paraelectric barium aluminum oxide, point defect Fe_Al, 25% Fe substitution; r2SCAN; computed widest gap near the Fermi level: 2.763 eV; computed gap between filled and empty levels: 2.763 eV [expt.: BaAl2O4 (P63): optical gap = 6.5 eV (roughly, at 10 K, by ultraviolet excitation spectroscopy, on a powder)]
Ca2IrPtN2 (Pmmm); r2SCAN; lattice constant a: 3.725 Å; lattice constant b: 3.774 Å; lattice constant c: 7.191 Å; density: 8.138 g/cm³; mean distance to the nearest neighbour: 2.114 Å; mean distance from Pt to its 2 nearest neighbours: 1.887 Å
Rb3AuSn4 (Pmmn), (100) surface, 10.6 Å film; r2SCAN; ionization potential: 3.03 eV
SrAuZn₁₁ (P1̄), neutral point defect V_Zn (next to 10 Zn), supercell of 26 atoms; r2SCAN; mean outward shift of the defect site's first shell of neighbours: -0.113 Å; largest shift of a host atom: 0.626 Å
Mo₁₂PtGe₃ (Pmmm), point defect As_Ge (site 2 of 2), sublattice concentration 1/6; r2SCAN+SOC (remark: doubtful: it includes the strain energy of another functional's geometry); substitution energy: 0.35 eV
Ta₃NbP₄ (Pmm2); r2SCAN+rVV10; density of states within about 0.4 eV of the Fermi level: 0.163 states/eV per atom
SrMgAg₅ (I4̄m2), neutral point defect V_Ag (11-fold site), supercell of 28 atoms; HSE06; density of states within about 0.4 eV of the Fermi level: 0.324 states/eV per atom
InGa₇P₈ (Amm2), point defect N_P (site 3 of 4), sublattice concentration 1/16; HSE06; computed widest gap near the Fermi level: 1.164 eV; computed gap between filled and empty levels: 1.164 eV
WO2 (Fm-3m), (110) surface, 6.9 Å film; HSE06; work function: 4.37 eV [expt.: WO2 (P21/c): work function = 4.95 eV]
Ti4Nb3 (I4/mmm); PBEsol; elastic constant C33: 168.8 GPa; elastic constant C44: 14.48 GPa; Poisson's ratio (Hill average): 0.407; longitudinal speed of sound in a polycrystal: 5.096 km/s; transverse speed of sound in a polycrystal: 2.013 km/s; elastic Debye temperature: 264.5 K
K2Li3I5 (C2/m); r2SCAN; lattice constant a: 15.55 Å; lattice constant b: 4.571 Å; lattice constant c: 11.08 Å
Zr₃Nb₄N₇ (Cm), neutral point defect V_Zr (site 3 of 3), 42-atom supercell, elemental reference states; PBEsol; formation energy: 2.45 eV
La₃BiS₂(112̄0) surface (P3̄m1), 8.6 Å thick; r2SCAN; mean distance to the nearest neighbour: 2.931 Å; distance between the film's outermost nuclei: 7.265 Å; shortest distance between two atoms: 2.829 Å
CrPd8 (I4/mmm), (110) surface, 11.6 Å film; MACE-MPA-0 (machine-learned potential) (remark: not the ground state); surface energy: 1.53 J/m²
Sc₆O₅(010) surface (C2/m), 9.4 Å thick; r2SCAN; work function: 2.89 eV
PdNiIn₃(101̄0) surface (P3̄m1), 11.5 Å thick; r2SCAN; work function: 4.45 eV
Ga2NP (Cm), neutral Li interstitial, 24-atom cell; r2SCAN; computed widest gap near the Fermi level: 0.286 eV; computed gap between filled and empty levels: 0.000 eV
RaAg₂SiS₄ (I222); MS-B86bl; median energy of the optical transitions: 6.245 eV
CdHg₆SeTe₄S₂ (Cm); LDA (remark: doubtful: it includes the strain energy of another functional's geometry); formation energy: -0.21 eV per atom
Zn₂InSiAs₄ (Fmm2); LDA; density of states within about 0.4 eV of the Fermi level: 0.387 states/eV per atom
SrSnTeO₆(112̄0) surface (P312), 10.7 Å thick; HISS+SOC; ionization potential: 8.60 eV
calcium metastannate (CaSnO₃) (R3̄), (101̄1) slab, 9.1 Å thick; TM (remark: doubtful: it includes the strain energy of another functional's geometry); surface energy: 1.48 J/m²
Ba2RuO2Se2 (C2/m), (010) surface, 10.0 Å film; r2SCAN+D3(BJ)-ATM; net magnetic moment: 0.29 μB per atom
SrAuSbTe₃(010) surface (P2₁/m), 6.6 Å thick; PBEsol; surface energy: 0.42 J/m²